## MgNiO2 (space group #47), uniaxial strain ∥ [001]: -4.5%
r2SCAN meta-GGA results
magnetization M: 0.00 μB per atom

## ZrMoSe2Te2 (space group #10)
HSE06 hybrid DFT results
magnetization M: 0.30 μB per atom

## Cr2Ni (space group #227), same cell size and shape as Cr2Ir
optPBE-vdW results
magnetization M: 0.00 μB per atom

## NiCoS2 (space group P-4m2), +1.5% uniaxial strain along [100]
rVV10+SOC results
magnetization M: 0.01 μB per atom

## VFe2Ni (space group R-3m), on the lattice of MnFe2Ni
optB86b-vdW results
magnetization M: 1.12 μB per atom

## ErScO2 (space group #166)
r2SCAN meta-GGA results
magnetization M: 0.69 μB per atom

## hexagonal MnCoGe (space group P63/mmc), +2.4% biaxial strain in the (10-10) plane
TM results
magnetization M: 1.33 μB per atom
measured: unstrained MnCoGe (Ni2In type, P63/mmc): saturation moment per atom = 0.92 μB

## Fe2Zn2OS3 (space group #21)
HSE06 hybrid DFT results
magnetization M: 0.00 μB per atom

## Sr2MnSnO6 (space group #87), (001)-plane biaxial strain: -2.4%
LDA+U results
magnetization M: 0.30 μB per atom

## Sr3Fe2O5 (space group #71), pressurized to 4 GPa
HSE06 hybrid DFT results
magnetization M: 0.80 μB per atom

## DyMn2GeSi (space group #107)
HSE06 hybrid DFT results
magnetization M: 2.59 μB per atom

## L12 Fe3Pt (space group #221)
r2SCAN meta-GGA results
magnetization M: 2.33 μB per atom
measured: saturation moment per atom = 2.15 μB

## Gd3GaC (space group Pm-3m)
GGA-PBEsol results
magnetization M: 4.24 μB per atom

## L12 Mn3Ge (space group Pm-3m)
r²SCAN+rVV10 results
magnetization M: 2.32 μB per atom
measured: Mn3Ge (D0_22, I4/mmm): saturation moment per atom = 0.23 μB (298 K, composition Mn3.4Ge)

## Mg3MnO4 (space group #221)
GGA-PBEsol results
magnetization M: 0.00 μB per atom

## MnFeGa2 (space group #225)
r2SCAN meta-GGA results
magnetization M: 1.46 μB per atom